First-principles data

crystal & symmetry & case & method & remark & result & experiment \\
\hline
KInTe2 & I4/mcm & - & PET-OMAD-S (machine-learned potential) & - & second-order elastic constant C44 9.00 GPa; ν (Hill average) 0.251; speed of sound (longitudinal, polycrystalline) 2.512 km s⁻¹; v_t (polycrystal) 1.448 km s⁻¹; elastic Debye temperature θ_D 148.8 K & - \\
KYSe2 & R-3m & - & LDA & - & hole effective mass m_h* harmonically averaged over directions 0.394 m_0 & - \\
sphalerite (zinc sulfide) & - & ε_biax = +3% in the (001) plane & PBE & - & computed minimum direct band gap 1.982 eV & unstrained ZnS (sphalerite, F-43m): band gap = 3.6 eV (at Γ) \\
Ru3Ir & P-6m2 & - & PBE & - & near-Fermi-level density of states (DOS, window half-width ≈ 0.2 eV) 0.756 states/eV per atom; avg. Fermi velocity v_F 6.114 10⁵ m/s & - \\
CsCl-type MgAg & - & pressurized to 10 GPa & PBEsol & - & second-order elastic constant C44 77.86 GPa; ν (Hill average) 0.334; speed of sound (longitudinal, polycrystalline) 5.038 km s⁻¹; v_t (polycrystal) 2.515 km s⁻¹; elastic Debye temperature θ_D 334.1 K & MgAg (beta', Pm-3m) at ambient pressure: C44 = 49.4 GPa (single crystal, 200 K) \\
rock salt calcium sulfide & Fm-3m & ε_biax = +2.4% in the (001) plane & PBEsol & - & atomic volume 23.2 A^3/atom & unstrained CaS (Fm-3m): volume = 23.03 Å³/atom (diffraction) \\
GaAl2N3 & I-4m2 & - & r2SCAN & - & formation energy from the elements -1.33 eV atom⁻¹ & - \\
TaMo2 & I4/mmm & - & EAM (force field) & - & bulk modulus B_0 238 GPa & - \\
B2 PdCu & Pm-3m & +1% uniaxial strain along [110] & MACE-MPA-0 (machine-learned potential) & - & energy relative to the unstrained structure 0.439 meV per atom; uniaxial normal stress (compression negative) 1.054 GPa & - \\
zinc blende cadmium sulfide & F-43m & - & LDA & - & computed minimum direct band gap 0.952 eV & band gap = 2.42 eV (sphalerite, 298 K) \\
rock-salt LaS & Fm-3m & - & PBE & - & near-Fermi-level density of states (DOS, window half-width ≈ 0.2 eV) 0.562 states/eV per atom; avg. Fermi velocity v_F 7.008 10⁵ m/s; Drude ħω_p (rms average over x, y and z) 5.848 eV; (ρλ)_avg over directions 10.92 10⁻¹⁶ Ω m² & - \\
CaGa & Cmcm & - & BLYP & - & near-Fermi-level density of states (DOS, window half-width ≈ 0.2 eV) 0.594 states/eV per atom; avg. Fermi velocity v_F 4.510 10⁵ m/s & - \\
ceria (CeO2) & Fm-3m & +0.75% biaxial strain in the (001) plane & MS2 & doubtful & average electron effective mass 3.24 m_0 & - \\
HfNb2CN2 & P-3m1 & - & PBEsol & - & lattice constant a 3.152 angstrom; unit-cell parameter c 7.682 angstrom; volumetric mass density 10.16 g cm⁻³; mean nearest-neighbour distance 2.204 angstrom & - \\
rock-salt TiC & Fm-3m & +0.8% biaxial strain in the (001) plane & optB88-vdW & - & near-Fermi-level density of states (DOS, window half-width ≈ 0.2 eV) 0.147 states/eV per atom; Drude ħω_p (rms average over x, y and z) 3.522 eV; Drude plasma frequency for light polarized in the basal plane 3.534 eV; unscreened plasma frequency along c 3.499 eV; (ρλ)_avg over directions 24.40 10⁻¹⁶ Ω m²; ρλ figure of merit for basal-plane transport 24.15 10⁻¹⁶ Ω m² & - \\
zinc blende SiGe & - & pressurized to 1 GPa & GFN1-xTB (tight binding) & - & atomic volume 22.9 A^3/atom & - \\
NiAs-type SnCu & - & ε_biax = +2.4% in the (0001) plane & r2SCAN & - & near-Fermi-level density of states (DOS, window half-width ≈ 0.2 eV) 0.305 states/eV per atom; avg. Fermi velocity v_F 11.67 10⁵ m/s; Drude ħω_p (rms average over x, y and z) 8.213 eV; Drude plasma frequency for light polarized in the basal plane 8.499 eV; unscreened plasma frequency along c 7.611 eV; (ρλ)_avg over directions 9.207 10⁻¹⁶ Ω m² & - \\
AlBAs2 & P-4m2 & uniaxial strain ε = -0.5% along [100] & MACE-MPA-0 (machine-learned potential) & - & atomic volume 18.5 A^3/atom & - \\
Na3LiCl4 & Pm-3m & - & PBE0@PBE & - & computed VBM–CBM gap 7.46 eV & - \\
zinc-blende AlP & F-43m & +2% uniaxial strain along [111] & LAK & - & computed VBM–CBM gap 2.34 eV & unstrained AlP (F-43m): band gap = 2.45 eV (300 K) \\
fluorite-type cobalt disilicide & Fm-3m & - & LDA & - & atomic volume 12.3 A^3/atom & volume = 12.87 Å³/atom (diffraction) \\
Hf2CN & R-3m & - & PBEsol & - & near-Fermi-level density of states (DOS, window half-width ≈ 0.2 eV) 0.226 states/eV per atom; avg. Fermi velocity v_F 9.048 10⁵ m/s; Drude ħω_p (rms average over x, y and z) 6.872 eV; Drude plasma frequency for light polarized in the basal plane 6.937 eV; unscreened plasma frequency along c 6.741 eV; (ρλ)_avg over directions 10.22 10⁻¹⁶ Ω m² & - \\
cubic diamond (carbon) & - & - & GW (G₀W₀@PBE) & - & computed minimum direct band gap 7.368 eV & smallest direct gap = 7.3 eV (diamond, 298 K) \\
galena (lead sulfide) & Fm-3m & ε_biax = +3% in the (001) plane & PBEsol & - & lowest q = 0 optical phonon frequency ν_opt (minus sign if imaginary) -49.03 1/cm & - \\
antiperovskite Sc3BIn & - & - & PET-OMAD-S (machine-learned potential) & - & atomic volume 19.9 A^3/atom & volume = 18.96 Å³/atom (diffraction) \\
2H-silicon carbide & P6_3mc & ε_biax = +3% in the (0001) plane & GW (G₀W₀@PBE) & - & computed minimum direct band gap 4.552 eV & unstrained SiC (3C, F-43m): smallest direct gap = 5.8 eV (X5v-X1c critical point transition, assigned with band calculation, reflectivity) \\
GeSi3 & Fmm2 & uniaxial strain ε = -1% along [100] & Tersoff (force field) & - & energy relative to the unstrained structure 1.158 meV per atom; uniaxial normal stress (compression negative) -1.688 GPa & - \\
rock salt cadmium selenide & - & - & PBEsol & doubtful & near-Fermi-level density of states (DOS, window half-width ≈ 0.2 eV) 0.203 states/eV per atom & - \\
InB3N4 & P-43m & ε_biax = +1.5% in the (001) plane & PBEsol & - & average electron effective mass 1.03 m_0 & - \\
Al2PN & P-4m2 & - & PBEsol & - & formation energy from the elements -0.75 eV atom⁻¹ & - \\
AlB2N2P & P3m1 & ε_biax = -2% in the (0001) plane & MACE-MPA-0 (machine-learned potential) & - & energy relative to the unstrained structure 9.758 meV per atom; average in-plane normal stress (+ tensile, − compressive) -8.300 GPa & - \\
ZrHfC & R3m & - & PBE & - & near-Fermi-level density of states (DOS, window half-width ≈ 0.2 eV) 0.544 states/eV per atom; avg. Fermi velocity v_F 3.733 10⁵ m/s & - \\